First-principles data

According to rev-vdW-DF2, 2H-MoSe2 has a mass density of 6.863 g/cm3, a nearest-neighbor distance averaged over all atoms of 2.533 Å, an a of 3.299 Å, a c of 13.04 Å and a mean distance d_avg of the 3 nearest atoms from the Se site of 2.533 Å. In experiments on it, the density is 6.9 g/cm³ (hexagonal, 298 K) and a = 3.289, c = 12.96 Å (2H hexagonal, single crystal, single-crystal XRD).
At the GGA-PBEsol level, rutile TaO2 (P42/mnm) shows a mass density of 10.10 g/cm3, a nearest-neighbor distance averaged over all atoms of 2.007 Å, an a of 4.958 Å, a c of 2.850 Å and a mean distance d_avg of the 6 nearest atoms from the Ta site of 2.048 Å. In experiments on it, the density is 10 g/cm³ (tetragonal, 298 K) and a = 4.709, c = 3.065 Å (tetragonal).